| Formula | Symmetry | System | Functional | Remark | Result | measured |
|---|---|---|---|---|---|---|
| cubic perovskite CsCaF3 | Pm-3m | - | DFT (PBEsol) | doubtful | harmonic mean of the directional hole effective masses 3.387 m0 | - |
| CaMg2C3N6 | C2/m | - | DFT (PBEsol) | - | E_form -0.8 eV per atom | - |
| CaF2-type CoSi2 | - | -1% uniaxial strain parallel to [001] | RPBE | - | in-plane ρ_0 × λ (⊥ c) 9.344 10⁻¹⁶ Ω m²; ρλ figure of merit for c-axis transport 9.673 10⁻¹⁶ Ω m²; strain energy 0.502 meV/atom; uniaxial stress σ (positive in tension) -1.255 GPa | - |
| O3-NaScO2 | - | - | PW91 | - | electron band mass 1.20 m0 | - |
| HfSiC2 | P-4m2 | - | PW91 | without LO-TO splitting | top zone-centre optical mode 735 cm^-1 | - |
| zinc-blende LiI | F-43m | - | DFT-LDA | - | volume 30 Å3/atom | LiI (Fm-3m): volume 27.00 Å³/atom (diffraction) |
| ZnSiN2 | R-3m | (0001)-plane biaxial strain: +0.8% | DFT (PBEsol) | - | lattice constant a 2.841 Å; c-axis length 14.83 Å; calculated density 5.837 g cm⁻³; avg. NN distance r_NN 1.993 Å; distance from silicon to the closest atom in its first coordination shell 1.925 Å; distance from silicon to the furthest atom in its first coordination sphere 1.925 Å | - |
| ordered Ta0.5Nb0.5C | P-6m2 | - | r2SCAN meta-GGA | - | bulk resistivity × MFP, directional mean 7.335 10⁻¹⁶ Ω m²; in-plane ρ_0 × λ (⊥ c) 6.245 10⁻¹⁶ Ω m²; ρλ figure of merit for c-axis transport 11.27 10⁻¹⁶ Ω m²; Hill-averaged Poisson ratio 0.323; polycrystalline longitudinal elastic wave velocity v_l 6.466 km/s; v_t (polycrystal) 3.307 km/s | - |
| ZnIn2 | Fm-3m | constrained to the AuIn2 lattice | r2SCAN meta-GGA | - | DOS within ~0.2 eV of E_F 0.344 states/eV per atom; intraband plasma frequency ω_p (isotropic average) 8.528 eV; bulk resistivity × MFP, directional mean 9.498 10⁻¹⁶ Ω m² | - |
| PbS | Fm-3m | on the lattice of PbSe | DFT (PBEsol) | - | bulk modulus K 38 GPa | unstrained PbS (cubic, Fm-3m): bulk modulus 62 GPa (293 K, polycrystal average from single-crystal data) |
| wurtzite AlN | - | (0001)-plane biaxial strain: -1% | DFT (PBEsol) | - | lattice constant a 3.084 Å; c-axis length 5.018 Å; calculated density 3.294 g cm⁻³; avg. NN distance r_NN 1.881 Å; distance from aluminum to the closest atom in its first coordination shell 1.881 Å; distance from aluminum to the furthest atom in its first coordination sphere 1.901 Å | unstrained AlN (P63mc): density 3.23 g/cm³ (298 K); unstrained AlN (wurtzite, P63mc): a = 3.111, c = 4.979 Å |
| ordered In0.5Al0.5P | P-4m2 | (100)-plane biaxial strain: +1.6% | GLLB-SC | - | calculated band gap E_g 2.5 eV | In0.5Al0.5P (alloy, F-43m): smallest direct gap 2.69 eV (film, 5 K) |